Computed values

Compound  Space group  System  Theory  Remark  Conduction-band effective mass [m₀]  experimental value
Zn8S5Se2Te  P3m1  -  AM05  doubtful: the gap is so narrow that the bands may be inverted  0.13  -
rhombohedral B5AlN4P2  R3  -0.5% biaxial strain in the (0001) plane  rSCAN  -  0.66  -
RbLiGeF6  P312  -  BLYP  -  0.87  -
monoclinic As4Se2S3  C2/c  -2.4% uniaxial strain along [100]  rev-vdW-DF2  -  0.55  -
rhombohedral In4Al3As4P3  R3m  at 1.5 GPa  PBEsol  -  0.06  -
trigonal ordered In0.5Ga0.5P  P3m1  +0.75% biaxial strain in the (0001) plane  vdW-DF-cx  -  0.08  In0.5Ga0.5P (alloy, F-43m): electron mass 0.092 m_e (film, optically detected cyclotron resonance)
tetragonal CaAl2S4  I422  -1.6% uniaxial strain along [100]  r2SCAN  doubtful  0.54  -
monoclinic C14H12F4At2N2  P21/c  -  LDA  doubtful  2.07  -
α-MnSO4  -  +4.5% shear strain between [010] and [100]  PBEsol  -  1.74  -
triclinic ordered Sc0.4In0.2Al0.4N  P-1  -  PBEsol  -  0.64  -
rhombohedral BiAlO3  R3c  on the lattice of BiFeO3  r2SCAN+rVV10  -  0.37  -
monoclinic GaAl4BP6  Cm  +1% uniaxial strain along [010]  r2SCAN  -  0.37  -
cubic Mg6GeO8  Fm-3m  -  r2SCAN  -  0.38  -
trigonal Se  P3121  +1.5% uniaxial strain along [11-20]  rev-vdW-DF2  -  0.11  -
monoclinic La2YCu3O6  C2/m  -  LDA  doubtful  0.64  -
triclinic C26H26Br2N2Te3  P-1  -  MS0  -  1.90  -
AgCuAl2S4  I-42m  -  LDA  -  0.21  -
delafossite CuGaO2  R-3m  +1.5% uniaxial strain along [11-20]  AM05  -  0.44  -
TiO2  P41212  -  LDA  -  0.91  TiO2 (anatase, I41/amd): electron mass 1 m_e (approximate)
tetragonal BeCdSiO4  I-4  on the lattice of BeCdGeO4  HSE06  -  0.43  -
C4H6N2Se4  P-1  at 1 GPa  rVV10  -  0.84  -
alpha-oxygen (O)  -  at 3 GPa  rVV10  -  1.74  -
ZnTe  F-43m  +2.4% shear strain between [110] and [001]  HSE06  -  0.11  unstrained ZnTe (F-43m): electron mass 0.13 m_e
tetragonal Sr2MoO5  I4mm  on the lattice of Ba2MoO5  r2SCAN  doubtful  7.93  -
C6H2Cl2O4  P21/c  -1% biaxial strain in the (001) plane  r2SCAN  -  3.13  -
Ga4BP5  R3m  at 9 GPa  r2SCAN  doubtful  0.26  -
monoclinic Si2H4O2SSe  Pc  -  rVV10  doubtful  1.94  -
Rb2KCu3P2  R-3m  -  PBEsol+D3(BJ)  -  0.49  -
half-Heusler TiPtGe  F-43m  +1.2% biaxial strain in the (110) plane  TASK  doubtful  0.56  -
tetragonal LiAgAlInS4  I-4  +2.25% shear strain between [001] and [100]  PBEsol  -  0.26  -
rhombohedral RbIBr2  R-3m  +2.4% uniaxial strain along [0001], other dimensions held  r2SCAN  -  0.84  -
pyrite-type SnO2  -  -  PBEsol  -  0.13  SnO2 (P42/mnm): electron mass 0.3 m_e (density-of-states)